Computed values

| Formula | Space group | Case | observed | Theory | Result |
|---|---|---|---|---|---|
| wurtzite InP | P6_3mc | - | InP (P63mc): band gap 1.42 eV (nanostructure, 300 K, photoluminescence) | HSE06 | calculated band gap 1.35 eV |
| AgTe2Y | P-42_1m | - | - | r2SCAN | volume 29.9 Å³/atom |
| Sr2H2(BH4)I | R3m | - | - | r2SCAN | calculated band gap 3.43 eV |
| HfLuN2 | R-3m | - | - | r2SCAN | volume 12.3 Å³/atom |
| CaCl2F8 | I422 | - | - | r2SCAN | volume 14.4 Å³/atom |
| S6Ta3Y | R32 | temperature: 300 | - | Boltzmann equation in PET-MAD, on a structure that the potential relaxed and DFT didn't | share of the lattice thermal conductivity that is tunnelling between modes at 300 K by the Boltzmann equation in a learned potential 1 %; share of the heat-carrying phonons' scattering that is by four-phonon collisions at 300 K by the Boltzmann equation in a learned potential 18 %; free path beyond which half of the heat is carried at 300 K by the Boltzmann equation in a learned potential 74.9 nm |
| BLiN2Na2 | I4/mmm | - | - | HSE06 | electronic permittivity 3.24; lowest optical vibration at Γ 180 cm⁻¹; highest vibration at Γ, with the longitudinal shift 1794 cm⁻¹ |
| IrLu2Rh | P4/mmm | - | - | linear response in PBEsol | electron-phonon coupling λ 0.08 |
| tetragonal OPd | P4_2/mmc | - | band gap 1.0 eV, density 8.3 g/cm³ (tetragonal, 298 K) | HSE06 | calculated least direct gap 0.97 eV; density 8.22 g/cm³; energy above competing phases -211 meV/atom |
| anatase O2Ti | - | - | - | r2SCAN, with polar phonons by Feynman's polaron | mass of the electrons' large polaron 0.865 mₑ; mass of the holes' large polaron 2.728 mₑ |
| Se3Zr | P2_1/m | - | - | a calculation of effective masses (r2SCAN on HSE06+D3's structure, without spin-orbit coupling) | distance from the holes' edge to the other spin's 0.00 eV |
| Mg2Mn3Se3S2 | I4/mmm | - | - | r2SCAN | formation energy -1.19 eV/atom |
| Sc2Ir3AgCd2 | P4/mmm | - | - | r2SCAN | net magnetic moment 0.00 μB/atom |
| ScTeZn | P4/nmm | - | - | a learned potential, which relaxed it where DFT didn't | volume, as a learned potential alone relaxes it 22.15 Å³ per atom; formation energy, as a learned potential alone relaxes it -0.709 eV per atom; energy above rivals, as a learned potential alone relaxes it 228 meV per atom |
| Br4Ga2Hg3S2 | P-1 | - | - | r2SCAN+rVV10 | formation energy -0.66 eV/atom |
| CdSb4Si2Zn | I-4 | - | - | r2SCAN+rVV10 | formation energy 0.03 eV/atom |
| F6Li3Tl | R3 | - | - | r2SCAN | density 5.21 g/cm³; energy above competing phases 39 meV/atom; cohesive energy 3.90 eV/atom |
| H2Hf3In | Ama2 | - | - | r2SCAN+rVV10 | density 11.91 g/cm³; energy above competing phases 60 meV/atom; cohesive energy 4.91 eV/atom; states at Fermi level 0.72 per eV per atom |
| KNb4O6 | P4/mmm | - | volume 12.86 Å³/atom (diffraction) | r2SCAN | volume 12.9 Å³/atom |
| Cu2ILa2 | P6_3/mmc | - | - | phonons alone in r2SCAN, at 300 K | mean free path of electrons at 300 K 3.0 nm |
| rhombohedral I3Sb | - | window: 50 450 | highest zone-centre phonon 177 cm⁻¹ (powder, Au mode, dispersed in Nujol, infrared absorption) | r2SCAN+rVV10 | strongest Raman line between 50 and 450 cm⁻¹ 113 cm⁻¹; scattering efficiency of the strongest Raman line between 50 and 450 cm⁻¹ 7402.4 10⁻⁹ per cm and steradian; scattering efficiency of all the Raman lines between 50 and 450 cm⁻¹, longitudinal ones aside 16010.9 10⁻⁹ per cm and steradian; share of the strongest Raman line between 50 and 450 cm⁻¹ in the area of all above 50 cm⁻¹, longitudinal ones aside 46 %; highest vibration at Γ, without the longitudinal shift 166 cm⁻¹ |
| ILuO | P4/nmm | - | - | DD-RSH-CAM with spin-orbit coupling | calculated excess of the least direct gap over the band gap by DD-RSH-CAM 0.21 eV |
| Ba2InNbO6 | Fm-3m | - | - | r2SCAN | volume 14.3 Å³/atom |
| In2MgSn2 | C2/m | - | - | r2SCAN | formation energy 0.04 eV/atom |
| Bi2Te3-type In2Te3 | R-3m | - | - | rev-vdW-DF2 | net magnetic moment 0.00 μB/atom |
| NiSi | Pmmn | - | NiSi (Pnma): resistivity 14 μΩ cm | r2SCAN | phonon-limited resistivity at 300 K 9.6 μΩ cm |
| LaHg3 | P63/mmc | - | - | r2SCAN | formation energy -0.51 eV/atom |
| LaPd5 | P6/mmm | - | volume 17.97 Å³/atom (diffraction) | r2SCAN | volume 18.4 Å³/atom |
| AlHf2N MAX phase | P6_3/mmc | - | - | r2SCAN | volume 15.6 Å³/atom |
| ScP2O6F | I-42d | - | - | PBEsol | density 2.72 g/cm³ |
| double perovskite GeLa2MgO6 | - | - | - | r2SCAN | mean electron effective mass 2.01 m_e |
| Cl3HLi2 | R-3m | - | - | vdW-DF-cx | density 1.94 g/cm³; energy above competing phases 30 meV/atom |